compound, space group, case, method, result, measured
WVN2, No. 25, -, LDA, DOS within ~0.2 eV of EF 0.444 states/eV per atom; mean magnitude of the group velocity on the Fermi surface 4.074 10⁵ m/s, -
hcp Ag, P63/mmc, -, RPBE, DOS within ~0.2 eV of EF 0.278 states/eV per atom; mean magnitude of the group velocity on the Fermi surface 13.74 10⁵ m/s, -
Zn2PbPSb, No. 99, 4 GPa, LDA, DOS within ~0.2 eV of EF 0.380 states/eV per atom, -
Cu2SeTe, P-6m2, -0.8% uniaxial strain along [0001], PBE, DOS within ~0.2 eV of EF 0.584 states/eV per atom; mean magnitude of the group velocity on the Fermi surface 6.439 10⁵ m/s, -
PdCoSi2, No. 4, "+3% [010] uniaxial strain, lateral dimensions fixed", PBE, DOS within ~0.2 eV of EF 0.440 states/eV per atom, -
shandite-type Sn2Ni3S2, -, -, PBE, DOS within ~0.2 eV of EF 0.501 states/eV per atom, -
NbMoN, No. 156, at the lattice parameters of TaNbN, r2SCAN+D3(BJ)-ATM+SOC, DOS within ~0.2 eV of EF 0.653 states/eV per atom; mean magnitude of the group velocity on the Fermi surface 5.372 10⁵ m/s, -
RbKRhF6, F-43m, -1.5% uniaxial strain along [001], PBE, DOS within ~0.2 eV of EF 0.799 states/eV per atom; near-EF spin polarization -99.55 %; maximum local spin moment 0.678 μ_B, -
Ti5C2N3, No. 139, biaxially strained by -1% in the (110) plane, revTPSS, DOS within ~0.2 eV of EF 0.319 states/eV per atom, -
strontium copper tungstate, No. 225, -, PBEsol, DOS within ~0.2 eV of EF 0.194 states/eV per atom; near-EF spin polarization -91.15 %; maximum local spin moment 0.640 μ_B, "Sr2CuWO6 (I4/m): ordered moment 0.57 μB (for Cu, 3 K, high-flux neutron powder diffraction)"
Rh3MoZr2, No. 166, "(0001) plane strained biaxially by +3%, remaining dimensions unchanged", PBE, DOS within ~0.2 eV of EF 1.004 states/eV per atom; energy relative to the unstrained structure 38.30 meV per atom; half-trace of the in-plane stress tensor (compression negative) 11.22 GPa, -
PdNi3, Cmmm, -, PBE, DOS within ~0.2 eV of EF 1.649 states/eV per atom; mean magnitude of the group velocity on the Fermi surface 2.402 10⁵ m/s; near-EF spin polarization -79.69 %; maximum local spin moment 0.799 μ_B, -
TaReS2Se2, P3m1, -, r2SCAN+rVV10, DOS within ~0.2 eV of EF 0.675 states/eV per atom, -
FeCoMnNi, Pmmm, +1% uniaxial strain along [100], LDA, DOS within ~0.2 eV of EF 1.519 states/eV per atom; mean magnitude of the group velocity on the Fermi surface 2.351 10⁵ m/s; near-EF spin polarization 37.95 %; maximum local spin moment 1.610 μ_B, -
Ge9C, R3m, -, LDA, DOS within ~0.2 eV of EF 0.077 states/eV per atom, -
WAlN2, P3m1, +3% biaxial strain in the (0001) plane, PBE, DOS within ~0.2 eV of EF 0.732 states/eV per atom; mean magnitude of the group velocity on the Fermi surface 2.253 10⁵ m/s; energy relative to the unstrained structure 25.17 meV per atom; half-trace of the in-plane stress tensor (compression negative) 11.66 GPa, -